Calculated properties

- sodium scandium telluride (NaScTe2) (P63/mmc, No. 194): evGW@r2SCAN calculated bandgap energy 2.2 eV [observed: NaScTe2 (R-3m): band gap 1.2 eV (powder, optical absorption)]
- lanthanum aluminum oxide (LaAlO) (P4/nmm, No. 129), (001) plane strained biaxially by +1%: HSE06 calculated bandgap energy 0.0 eV
- cadmium telluride (R-3m, No. 166): HSE12s calculated bandgap energy 1.4 eV [observed: CdTe (phase not stated): band gap 1.5 eV (bulk crystal)]
- yttrium lutetium nitride (YLuN2) (P-3m1, No. 164), (0001) plane strained biaxially by -1.2%: HSE06 calculated bandgap energy 0.9 eV
- Hf5Ga4 intermetallic (P63/mcm, No. 193): HSE06 calculated bandgap energy 0.0 eV
- K3AsP2 (C2/c, No. 15), uniaxially strained by +1.6% along [100], zero transverse strain: DD-r2SCANH calculated bandgap energy 1.5 eV
- WIrNi4 intermetallic (F-43m, No. 216): LAK calculated bandgap energy 0.0 eV
- SrMg2InGe (I4mm): HSE06 calculated bandgap energy 0.0 eV
- Ag2GeSSe2 (Cmc21, No. 36): r2SCAN+rVV10 calculated bandgap energy 0.4 eV
- magnesium cadmium zinc selenide (MgCdZnSe3) (Imm2, No. 44): LDA calculated bandgap energy 1.1 eV
- BaRa2In3Si3H3 (R3): rMS-RPBEl calculated bandgap energy 0.7 eV
- MgTlO6Cl (P312, No. 149): TASK calculated bandgap energy 0.2 eV
- indium vanadate (I41/a, No. 88), constrained to the ScVO4 lattice: SCAN+rVV10 calculated bandgap energy 2.1 eV
- digallium pentatelluride (Cmc21, No. 36), +1.6% uniaxial strain parallel to [100]: GW (G₀W₀@r2SCAN) calculated bandgap energy 1.3 eV [observed: Ga2Te5 (I4/m): smallest direct gap 1.36 eV (film, optical absorption corrected for scattering)]
- WAs2 (Cmc21), -0.5% uniaxial strain along [001]: PBEsol calculated bandgap energy 0.0 eV
- Pb4Zn2Se3Te3 (C2/m, No. 12), at p = 3 GPa: PBEsol calculated bandgap energy 0.0 eV
- Sc4CoCu2Ga (R-3m), +2.4% biaxial strain in the (10-10) plane, other dimensions held: r2SCAN calculated bandgap energy 0.0 eV
- SrAuO2 (C2/m): r2SCAN0 calculated bandgap energy 4.0 eV
- CoAg intermetallic (P21/m, No. 11): PBEsol calculated bandgap energy 0.0 eV
- Pd2Sn3 intermetallic (P63/mmc, No. 194), (10-10) plane strained biaxially by -4.5%: HSE06 calculated bandgap energy 0.0 eV
- Cr (Pm-3n): rSCAN calculated bandgap energy 0.0 eV [observed: Cr (phase not stated): band gap 0 eV (metallic, no gap)]
- BaCdIrZn6 intermetallic (P3m1, No. 156): HSE06 calculated bandgap energy 0.0 eV
- Al4PAsSb2 (Cm, No. 8), +3% uniaxial strain parallel to [001]: GW (G₀W₀@r2SCAN) calculated bandgap energy 1.5 eV
- strontium chloride (P-3m1, No. 164): HSE06+D3 calculated bandgap energy 6.5 eV [observed: SrCl2 (Fm-3m): band gap 7.5 eV]
- CsRbK2Sr4Bi4 (I4mm, No. 107), (001) plane strained biaxially by +1.6%: HSE06 calculated bandgap energy 1.0 eV
- B1 thallium chloride, (110) plane strained biaxially by -1%: HSE06 calculated bandgap energy 3.3 eV [observed: unstrained TlCl (cubic, Pm-3m): band gap 3.2 eV]
- HfZrSi4C6 (Cm, No. 8): QSGW calculated bandgap energy 1.2 eV
- hafnium zinc oxide (Hf3ZnO) (Cmcm, No. 63): HSE06 calculated bandgap energy 0.0 eV
- barium strontium iodide (Ba2SrI6) (P-62m, No. 189), uniaxially strained by +1.6% along [11-20], zero transverse strain: HSE06 calculated bandgap energy 3.8 eV
- V2O5 (Pmma): r2SCAN calculated bandgap energy 0.0 eV [observed: V2O5 (Pmmn): optical gap 2.31 eV (powder, diffuse reflectance)]
- C12H12Br4CuN2 (P-1, No. 2), (100) plane strained biaxially by +1.6%: PBEsol+D3(BJ) (remark: doubtful: a missing or small moment may come from starting with too little spin, or none) calculated bandgap energy 0.0 eV
- AgGaSe2 (P42/m), on the lattice of AuGaSe2: PBEsol calculated bandgap energy 1.9 eV [observed: unstrained AgGaSe2 (I-42d): band gap 1.81 eV (298 K, direct)]